We ran BLYP on TaCuAl (Amm2) (at 2 GPa) and found that its average DOS within approximately ±0.4 eV of the Fermi level is 0.567 states/eV per atom. We ran DFT (PBEsol) on rhombohedral ordered AlP$_{0.5}$As$_{0.5}$ (R3m, rhombohedral) (-0.5% biaxial strain parallel to (0001)) and found that its perpendicular strain ε$_⊥$ along the (0001) normal is 0.277 %. When InAl3O6 (Cm) (on the lattice of InGa3O6) is calculated with RPBE, the calculated band gap is 2.8 eV. When LiBiSe3 (R-3c) is calculated with DFT-LDA, the average DOS within approximately ±0.2 eV of the Fermi level is 0.527 states/eV per atom. We ran DFT (PBEsol) on rhombohedral cobalt monoaluminide (R$\bar{3}$m, rhombohedral) (-1.5% [11$\bar{2}$0] uniaxial strain) and found that its net magnetic moment μ is 0.3 μB/atom. Measurements on unstrained SiC (cubic, F-43m) find a smallest direct gap of 6.0 eV (300 K). When β-carborundum (-1% biaxial strain parallel to (001)) is calculated with HSE06@PBE, the calculated E$_g$ (direct) is 5.761 eV. When Mg2Si (Fm-3m) is measured, the band gap is 0.77 eV (antifluorite, 0 K). We ran r2SCAN meta-GGA on antifluorite dimagnesium silicide and found that its calculated band gap is 0.4 eV. When Zr2PtNiSn2 (R3m) is calculated with DFT (PBE), the electron effective mass m* is 0.88 mₑ. When hexagonal AlB$_5$As$_6$ (P$\bar{6}$m2, hexagonal) is calculated with r2SCAN+rVV10 (remark: doubtful: it includes the strain energy of another functional's geometry), the formation energy from the elements is 0.5 eV atom⁻¹. We ran DFT-LDA on tetragonal SrCaTiO$_4$ (I4mm, tetragonal) (-3% biaxial strain parallel to (001)) (remark: doubtful) and found that its electron effective mass m* is 0.53 mₑ. We ran RPBE on A15 triniobium aluminide (Pm$\bar{3}$n, cubic) (-1% biaxial strain parallel to (001)) and found that its average DOS within approximately ±0.2 eV of the Fermi level is 1.340 states/eV per atom. We ran rSCAN on monoclinic MnAu (C2/m, monoclinic) (-0.5% biaxial strain parallel to (100)) and found that its net magnetic moment μ is 0.0 μB/atom. When monoclinic K$_2$MgHfO$_4$ (C2/m, monoclinic) (-1% [001] uniaxial strain) is calculated with DFT (PBEsol), the largest K–ligand distance in the first coordination shell is 2.687 Å and the avg. transverse strain ε$_T$ is 0.214 %. When rhombohedral Al$_2$Se$_2$Te (R3m, rhombohedral) is calculated with PBE+D3(BJ), the formation energy from the elements is -0.6 eV atom⁻¹. Experiment gives NdVO3 (Pm-3m) a volume of 11.77 Å³/atom (diffraction). We ran TPSS on cubic NdVO$_3$ (Pm$\bar{3}$m, cubic) (remark: doubtful) and found that its volume is 11 Å³ per atom. We ran DFT (PBE) on tetragonal Bi$_2$VSbO$_8$ (I$\bar{4}$, tetragonal) and found that its ρ$_{calc}$ is 7.280 g/cm³, its mean nearest-neighbor separation is 1.930 Å, its lattice parameter a is 5.296 Å, its cell parameter along the c axis is 11.69 Å and its mean distance between the antimony site and the 4 closest atoms is 1.917 Å. When Mg3CdO4 (P2/m) is calculated with DFT (PBE), the volume is 11 Å³ per atom. We ran GLLB-SC on monoclinic SnGe$_2$Si$_3$N$_8$ (Pm, monoclinic) (+3.6% biaxial strain parallel to (001)) and found that its electron effective mass m* is 0.33 mₑ. When hexagonal trisodium antimonide (P6$_3$/mmc, hexagonal) (+0.75% biaxial strain parallel to (0001)) is calculated with WC, the lowest optical phonon frequency at Γ (imaginary shown as negative) is 47.17 cm⁻¹. When orthorhombic CsCrW$_2$O$_8$ (Pccm, orthorhombic) is calculated with r2SCAN meta-GGA, the maximum local spin moment is 2.860 μ_B. When monoclinic AgAsO$_2$ (C2/m, monoclinic) is calculated with AM05, the formation energy from the elements is -0.6 eV atom⁻¹. When monoclinic Pt$_3$NiGeSi$_3$ (Pm, monoclinic) (-1% [100] uniaxial strain) is calculated with MACE-MPA-0 (machine-learned potential), the strain energy E$_s$ is 0.737 meV per atom and the σ$_{uniaxial}$ (tensile > 0) is -1.637 GPa. When trigonal CdZn$_5$STe$_5$ (P3m1, trigonal) is calculated with r2SCAN meta-GGA, the second-order elastic constant C$_{13}$ is 29.10 GPa, the second-order elastic constant C$_{33}$ is 102.7 GPa, the second-order elastic constant C$_{44}$ is 18.31 GPa, the polycrystalline Poisson's ratio ν (Hill average) is 0.309, the aggregate compressional wave velocity V$_P$ is 3.798 km/s and the S-wave velocity of the polycrystalline material is 1.997 km/s. We ran GFN1-xTB (tight binding) on rhombohedral ordered Ge$_{0.1}$Si$_{0.9}$ (R3m, rhombohedral) and found that its lowest optical phonon frequency at Γ (imaginary shown as negative) is 60.79 cm⁻¹. When hexagonal ordered W$_{0.5}$Mo$_{0.5}$Co$_3$ (P$\bar{6}$m2, hexagonal) is calculated with DFT (PBE), the lattice parameter a is 5.103 Å, the cell parameter along the c axis is 4.087 Å, the ρ$_{calc}$ is 11.41 g/cm³, the mean nearest-neighbor separation is 2.496 Å, the shortest W–neighbor distance in the first coordination shell is 2.546 Å and the largest W–ligand distance in the first coordination shell is 2.552 Å. We ran r2SCAN+D4 on wurtzite H$_4$NF and found that its bulk modulus K is 31 GPa. When AgInCr2O8 (I-4) (+0.8% biaxial strain in the (001) plane) is calculated with PET-OMAD-S (machine-learned potential), the strain energy E$_s$ is 0.635 meV per atom and the average in-plane normal stress (+ tensile, − compressive) is 1.103 GPa. When orthorhombic Ta$_2$NbCN$_2$ (Amm2, orthorhombic) is calculated with DFT (PBE), the formation energy from the elements is -0.9 eV atom⁻¹. We ran PBE+D3(BJ) on monoclinic ordered GeS$_{0.25}$Se$_{1.75}$ (C2, monoclinic) (+1% biaxial strain parallel to (010)) and found that its directionally averaged hole effective mass (harmonic mean) is 0.509 mₑ. When monoclinic PtPdSi$_2$ (P2$_1$/m, monoclinic) (+2.4% [001] uniaxial strain) is calculated with DFT (PBEsol), the volume is 15 Å³ per atom. When a nanosheet of HfSSe is calculated with DFT (PBE), the electron affinity is 5.0 eV. When monoclinic ordered Ge$_{0.5}$Si$_{1.5}$C$_3$ (Cm, monoclinic) (+2.4% (010) biaxial strain, out-of-plane dimension fixed) is calculated with r2SCAN meta-GGA (remark: doubtful), the strain energy E$_s$ is 16.30 meV per atom.